First-principles data

optB86b-vdW gives sphalerite-type CuF a total magnetic moment per atom of 0.00 μB/atom. DFT (PBE) predicts that Tl-2212 (Cu2CaBa2Tl2O8) has a total magnetic moment per atom of 0.00 μB/atom. SCAN predicts that orthorhombic MnTbO3 in #62 (remark: in its own antiferromagnetic order; 4f moments left out) has a total magnetic moment per atom of 0.00 μB/atom. optB88-vdW predicts that bcc Ta has a total magnetic moment per atom of 0.00 μB/atom. B3LYP gives RuO2 in P42/mnm (remark: in its own antiferromagnetic order) a total magnetic moment per atom of 0.00 μB/atom. MS2 predicts that rocksalt TiN in #225 has a total magnetic moment per atom of 0.00 μB/atom. As measured, Co2B (I4/mcm) has a saturation moment per atom of 0.507 μB (printed per 3d atom). PBE0 gives tetragonal Co2B in #140 a total magnetic moment per atom of 0.97 μB/atom. When Cr2FeS4 (Fd-3m) is measured, the saturation moment per atom is 0.214 μB (spinel). BLYP gives spinel Cr2FeS4 a total magnetic moment per atom of 0.29 μB/atom. Measurements on GdSi (Pnma) find a saturation moment per atom of 3.65 μB (single crystal, in a saturating field, 4.2 K, pulsed-field magnetization up to 40 T). HSEsol gives orthorhombic GdSi in #62 a total magnetic moment per atom of 3.75 μB/atom. revPBE predicts that L21 GaHfNi2 has a total magnetic moment per atom of 0.00 μB/atom. Experimentally, Ru4EuSb12 (Im-3) has a saturation moment per atom of 0.365 μB (filled skutterudite, polycrystal, 2.1 K, saturated above 1 T). r²SCAN+rVV10 predicts that cubic Ru4EuSb12 in #204 has a total magnetic moment per atom of 0.38 μB/atom. rev-vdW-DF2 predicts that hexagonal Ti5Si3 in #193 has a total magnetic moment per atom of 0.00 μB/atom. When Fe14Y2B (P42/mnm) is measured, the saturation moment per atom is 1.85 μB (tetragonal, 4.2 K). HSE06 hybrid DFT predicts that tetragonal Fe14Y2B in #136 has a total magnetic moment per atom of 2.13 μB/atom. HSE06+D3 predicts that corundum-type Ti2O3 (remark: in its own antiferromagnetic order) has a total magnetic moment per atom of 0.00 μB/atom. revTPSS predicts that triclinic FeGeO6H6 in #1 has a total magnetic moment per atom of 0.00 μB/atom. r²SCANh predicts that Ni2VGa in Fm-3m has a total magnetic moment per atom of 0.18 μB/atom. B3LYP gives C15 Pt2La a total magnetic moment per atom of 0.00 μB/atom. When CdCr2Se4 (Fd-3m) is measured, the saturation moment per atom is 0.849 μB (spinel, single crystal, 4.2 K, flux grown). LAK gives spinel CdCr2Se4 in Fd-3m a total magnetic moment per atom of 0.86 μB/atom. r2SCAN meta-GGA predicts that rocksalt VO (remark: in its own antiferromagnetic order) has a total magnetic moment per atom of 0.00 μB/atom. HSE06+D3 gives hedenbergite (FeCaSi2O6) a total magnetic moment per atom of 0.40 μB/atom. DFT-LDA predicts that rutile IrO2 has a total magnetic moment per atom of 0.00 μB/atom. HSEsol gives scacchite (MnCl2) in R-3m (remark: in its own antiferromagnetic order) a total magnetic moment per atom of 0.00 μB/atom. DFT-LDA predicts that L12 Pt3Tm (remark: 4f moments left out) has a total magnetic moment per atom of 0.00 μB/atom. Experiment gives SmRh2 (Fd-3m) a saturation moment per atom of 0.177 μB (cubic Laves). RPBE gives SmRh2 in Fd-3m (remark: 4f moments left out) a total magnetic moment per atom of 0.00 μB/atom. Measurements on CrCl3 (rhombohedral low-temperature phase, R-3) find a saturation moment per atom of 0.75 μB (in a saturating field, 2 K, magnetization). optB86b-vdW predicts that CrCl3 in C2/m has a total magnetic moment per atom of 0.75 μB/atom. In experiments on Fe3C (Pnma), the saturation moment per atom is 1.2 μB (cementite, 291 K, average per Fe atom at 18 C). PBE0 predicts that cementite (Fe3C) has a total magnetic moment per atom of 2.05 μB/atom. vdW-DF3-opt2 gives hexagonal Pt2B in #194 a total magnetic moment per atom of 0.00 μB/atom. Experimentally, Cr2ZnS4 (Fd-3m) has a saturation moment per atom of 0.8571 μB (single crystal, in a saturating field, 1.5 K, pulsed-field magnetisation). vdW-DF3-opt2 gives spinel Cr2ZnS4 in #227 (remark: in its own antiferromagnetic order) a total magnetic moment per atom of 0.00 μB/atom. HSE06 hybrid DFT predicts that monoclinic CuHgSe2O6 in #14 (remark: in its own antiferromagnetic order) has a total magnetic moment per atom of 0.00 μB/atom. When EuS (Fm-3m) is measured, the saturation moment per atom is 3.44 μB (NaCl type, 0 K). optB86b-vdW predicts that rocksalt EuS has a total magnetic moment per atom of 3.48 μB/atom. rev-vdW-DF2 predicts that perovskite CrSmO3 (remark: in its own antiferromagnetic order; 4f moments left out) has a total magnetic moment per atom of 0.00 μB/atom. When Pt3Co (Pm-3m) is measured, the saturation moment per atom is 0.61 μB. MS2 gives L12-ordered Pt3Co a total magnetic moment per atom of 0.68 μB/atom.